Measurements on unstrained PbCl2 (orthorhombic, Pnma) find a band gap of 4.88 eV (298 K). We ran PBEsol on cotunnite (PbCl2) [Pnma] (-1.6% uniaxial strain along [100]) and found that its theoretical smallest valence-to-conduction band gap at the same k-point is 3.896 eV.

We ran PBEsol on Ge2Sb2Se2Te3 [Cm, No. 8] (+2.4% biaxial strain in the (001) plane, other dimensions held) and found that its strain-induced change in total energy is 10.10 meV atom⁻¹ and its mean in-plane stress (negative in compression) is 2.307 GPa.

When ordered Sc0.5Al0.5N [P3m1, No. 156] is calculated with r2SCAN, the enthalpy of formation is -1.7 eV atom⁻¹.

We ran PBE on Ga5P2As2Sb [R3m, No. 160] (-1.6% biaxial strain in the (10-10) plane) and found that its unit-cell parameter a is 4.078 Å, its c is 49.06 Å, its density is 4.876 g/cm3, its ⟨dNN⟩ is 2.424 Å, its shortest Sb nearest-neighbour distance is 2.563 Å and its d_max from Sb to its first coordination shell is 2.650 Å.

We ran PBE on A15 V3Pb and found that its mean density of states in a window of roughly ±0.2 eV centred on EF is 1.378 states/eV per atom.

We ran CHGNet 0.3.0 (machine-learned potential) on HgZnSSe [R3m] (-1% uniaxial strain along [0001]) and found that its strain-induced change in total energy is 0.382 meV atom⁻¹ and its longitudinal stress in uniaxial tension (+) or compression (−) is -0.425 GPa.

We ran PBE on C15 HfCo2 (+3% uniaxial strain along [001]) and found that its magnetic moment per atom is 0.4 Bohr magnetons per atom.

When Nb2MoSi6 [C222] (-0.75% biaxial strain in the (001) plane) is calculated with r2SCAN, the unit-cell parameter a is 4.680 Å, the cell parameter along the b axis is 8.192 Å, the c is 6.556 Å, the density is 5.949 g/cm3, the ⟨dNN⟩ is 2.552 Å and the shortest Nb nearest-neighbour distance is 2.590 Å.

We ran PBE on an ultrathin sheet of AlGa5Se6 and found that its unit-cell parameter a is 6.603 Å, its ⟨dNN⟩ is 2.477 Å, its geometric thickness (center to center of the outermost atoms) is 4.848 Å, its shortest Ga nearest-neighbour distance is 2.480 Å and its d_max from Ga to its first coordination shell is 2.521 Å.

When PbRu2SnO6 [P4/mmm, No. 123] (at 4 GPa) is calculated with LDA, the volume is 12 Å³ per atom.

When Sr2HfZrO6 [P4/m, No. 83] is calculated with PBE, the theoretical smallest valence-to-conduction band gap at the same k-point is 3.647 eV.

We ran PET-MAD-S 1.6+D3(BJ) (machine-learned potential) on KNbS3 [R3m] and found that its volume is 23 Å³ per atom.

In the lab, unstrained BN (P63/mmc) shows a volume of 9.04 Å³/atom (diffraction). When h-BN [P63/mmc, No. 194] (-0.5% biaxial strain in the (0001) plane) is calculated with LDA, the volume is 9 Å³ per atom.

Experimentally, SnTe (Fm-3m) has a band gap of 0.18 eV (rock salt). When cubic SnTe is calculated with rVV10 (remark: doubtful: the gap is so narrow that the bands may be crossed or inverted), the theoretical smallest valence-to-conduction band gap at the same k-point is 0.119 eV.

We ran PBE on HfZrO4 [I41/a] (remark: doubtful: it includes the strain energy of another functional's geometry) and found that its enthalpy of formation is -3.5 eV atom⁻¹.

We ran PBE on NaGe3P3 [Pmc21, No. 26] (-3% biaxial strain in the (001) plane, other dimensions held) and found that its ⟨dNN⟩ is 2.434 Å, its shortest P nearest-neighbour distance is 2.337 Å and its d_max from P to its first coordination shell is 2.395 Å.

We ran PBEsol on V4AlC3 MAX phase [P63/mmc] and found that its volume is 10 Å³ per atom.

We ran PBE on TaTiN [P4/nmm, No. 129] and found that its mean density of states in a window of roughly ±0.2 eV centred on EF is 0.967 states/eV per atom.

We ran PBEsol on Sc3InAl2N6 [P3m1, No. 156] (at 8 GPa) (remark: without LO-TO splitting) and found that its top zone-centre optical mode is 727 1/cm.

Experimentally, unstrained TaGe2 (P6222) has a volume of 15.79 Å³/atom (diffraction). We ran optB88-vdW on TaGe2 [P6222, No. 180] (+1.5% uniaxial strain along [0001]) and found that its volume is 17 Å³ per atom.

When NbSi7C8 [R3m] is calculated with GFN1-xTB (tight binding), the mean density of states in a window of roughly ±0.4 eV centred on EF is 0.228 states/eV per atom.

When an ultrathin sheet of GaTe is calculated with PBEsol, the unit-cell parameter a is 4.051 Å, the ⟨dNN⟩ is 2.551 Å, the geometric thickness (center to center of the outermost atoms) is 4.990 Å, the shortest Ga nearest-neighbour distance is 2.437 Å and the d_max from Ga to its first coordination shell is 2.664 Å.

Experimentally, BP (zinc blende, F-43m) has a highest zone-centre phonon of 794 cm⁻¹ (300 K, Raman scattering). We ran PBE on wurtzite BP [P63mc] (remark: without LO-TO splitting) and found that its top zone-centre optical mode is 804 1/cm.

We ran r2SCAN on VMoGe4 [P21/m, No. 11] (-3% uniaxial strain along [100]) and found that its mean density of states in a window of roughly ±0.4 eV centred on EF is 0.412 states/eV per atom.